[HSE06@PBE] P, Sb substituting for P in a sheet, 3.12% Sb (remark: doubtful): ionization energy = 6.59 eV
[PBEsol] In2AlSb2As (space group Imm2), (010) surface, 6.6 Å film: ionization energy = 4.78 eV
[PBE+D3(BJ)] Hf3ZrSSe7 (space group Cm), sheet, 1 layer: ionization energy = 5.55 eV
[PBE+D3(BJ)] Al2GaP2As (space group P3m1), (11-20) facet, 7.9 Å film: ionization energy = 5.58 eV
[PBE] Al2PAs (space group R3m), (11-20) facet, 9.9 Å film: ionization energy = 5.47 eV
[PBE+D3] beta-tritin tetranitride (space group P63/m), (0001) facet, 6.9 Å film: ionization energy = 5.80 eV; vs expt.: Sn3N4 (Fd-3m): ionisation energy 5.9 eV (film)
[r²SCAN+rVV10] germanium(II) sulfide (GeS), Pb at the Ge position (PbGe) in a sheet, 1 in 16 (remark: doubtful): ionization energy = 5.32 eV
[HSE06@PBE] beta-dimagnesium silicide, (111) facet, 11.0 Å film: ionization energy = 3.56 eV
[r²SCAN+rVV10] Mg4I3Br5, S at the I position (SI) (site 2 of 3) in a sheet, 16.7% S: ionization energy = 6.68 eV
[rev-vdW-DF2] CrCl3 (space group P3212), sheet, 2 layers: ionization energy = 6.75 eV
[HSE06+D3(BJ)] antimony oxysulfide (Sb2OS2), nanosheet: ionization energy = 5.92 eV
[LAK] zinc-blende aluminium nitride, (110) facet, 4.7 Å film: ionization energy = 5.34 eV; vs expt.: AlN (P63mc): ionisation energy 9.5 eV (air-exposed epitaxial film, unchanged after sputter and anneal, synchrotron ARUPS)
[PBE+rVV10L] rutile germanium(IV) oxide, (001) facet, 7.2 Å film: ionization energy = 7.01 eV
[PBE] tin(IV) oxide (SnO2) (space group I4/m), (100) facet, 5.4 Å film: ionization energy = 6.88 eV; vs expt.: SnO2 (P42/mnm): ionisation energy 7.9 eV
[r²SCAN+D4] Bi4O4Cl3Br (space group Amm2), sheet, 2 layers (remark: doubtful): ionization energy = 7.63 eV
[PBE] Sb2SeTe2, nanosheet (remark: doubtful): ionization energy = 5.03 eV
[r²SCAN+rVV10] GeBi2Se4 (space group R3m), nanosheet, 1 layer (remark: doubtful): ionization energy = 5.00 eV
[LDA] B2 caesium chloride, (110) facet, 11.5 Å film: ionization energy = 5.52 eV; vs expt.: CsCl (Pm-3m): ionisation energy 7.71 eV (photoelectric threshold)
[HSE06@PBE] germanium(II) selenide (GeSe), nanosheet: ionization energy = 4.51 eV
[RPBE] Ge2SiC (space group P3m1), (11-20) facet, 9.0 Å film: ionization energy = 4.49 eV
[LDA] monoclinic InGaO3, (100) facet, 12.7 Å film: ionization energy = 6.99 eV
[r²SCAN] ScGaN2 (space group P3m1), (11-20) facet, 8.4 Å film: ionization energy = 4.47 eV
[PBE+D3(BJ)] SnGeS2Se2 (space group Pm), nanosheet, 3 layers (remark: doubtful): ionization energy = 5.49 eV
[PBE] LiPbOI (space group C2/m), (010) facet, 6.1 Å film: ionization energy = 5.64 eV
[PBE] boron monophosphide (BP), slab model of the (110) surface, about 10 Å thick: ionization energy = 5.60 eV
[vdW-DF-C09] GeSb2Se4, Te at the Se position (TeSe) (site 4 of 4) in a sheet, 1 in 16 (remark: doubtful): ionization energy = 4.74 eV
[LDA] Sc5AlN6 (space group C2/m), (100) facet, 13.4 Å film: ionization energy = 3.76 eV
[revPBE] hafnium(IV) oxide (HfO2) (space group P42/nmc), (100) facet, 5.3 Å film: ionization energy = 4.43 eV
[PBEsol] SrZn2N2 (space group P2/m), (110) facet, 10.2 Å film: ionization energy = 3.26 eV
[HSE06] SnGeSeTe (space group R3m), (11-20) surface, 8.3 Å film: ionization energy = 4.86 eV
[PBEsol] TaPO5 (space group P4/nmm), (100) facet, 6.5 Å film: ionization energy = 8.02 eV
[HSE06@PBE] Zn5S3Te2 (space group C2), (100) facet, 17.8 Å film: ionization energy = 5.99 eV